First-principles data

| Compound | Symmetry | System | measured | Functional | Remark | Result |
|---|---|---|---|---|---|---|
| Ba₃Sn₂ | #96 | -0.5% axial strain in the [001] direction | - | PBEsol | - | atomic volume 37.9 Å³ per atom |
| Ca₂PbP₂ | #115 | - | - | PBE | without LO-TO splitting | highest Γ-point phonon frequency 227 cm⁻¹ |
| MoRu₉ | #187 | - | - | r2SCAN | - | atomic volume 13.7 Å³ per atom |
| Si7C3Ge4 | R3m | -3% biaxial strain in the (0001) plane | - | PBE | - | strain component in the direction normal to (0001) 1.758 % |
| zirconium chloride | #13 | - | - | HSE06@PBE | - | theoretical E_gap 5.18 eV |
| TaPbSe₂ | #187 | under 2 GPa pressure | TaPbSe2 (P-6m2) at ambient pressure: volume = 23.96 Å³/atom (diffraction) | PET-MAD-S 1.6 (machine-learned potential) | - | atomic volume 24.0 Å³ per atom |
| In₂TeSe | - | ultrathin sheet | - | HSE06 | - | theoretical E_gap 1.93 eV |
| Ti3MoCo2 | Fmm2 | +3% uniaxial strain along [100] | - | EAM (force field) | - | energy relative to the unstrained structure 5.407 meV/atom; applied uniaxial stress (σ > 0 for tension) 3.705 GPa |
| Ga5BAs6 | Pmm2 | - | - | PBEsol | - | atomic volume 21.0 Å³ per atom |
| Na4HgAs2 | R-3m | - | - | PET-OMat-S (machine-learned potential) | - | B0 21 GPa |
| gallia | #167 | in the unit cell of Al₂O₃ | unstrained Ga2O3 (R-3c): bulk modulus = 220 GPa (powder, synchrotron X-ray diffraction in a diamond-anvil cell) | PET-MAD-S 1.6 (machine-learned potential) | - | B0 396 GPa |
| Ag₂CuIn | #123 | - | - | MACE-MPA-0 (machine-learned potential) | - | atomic volume 17.5 Å³ per atom |
| rock-salt aluminium nitride | - | - | AlN (F-43m): highest zone-centre phonon = 646 cm⁻¹ (film, infrared spectroscopic ellipsometry) | PBE | without LO-TO splitting | highest Γ-point phonon frequency 451 cm⁻¹ |
| Co3Cu | P-3m1 | +0.75% biaxial strain in the (11-20) plane | - | PBEsol | - | strain component in the direction normal to (112̄0) -0.544 % |
| WCrB₈ | #12 | (010) plane strained biaxially by +2.4% | - | PBEsol | - | largest B–ligand distance in the first coordination shell 2.329 Å; strain component in the direction normal to (010) -1.014 % |
| MgSnO2 | P3m1 | on the lattice of MgZnO2 | - | PET-OMat-S (machine-learned potential) | without LO-TO splitting | highest Γ-point phonon frequency 717 cm⁻¹ |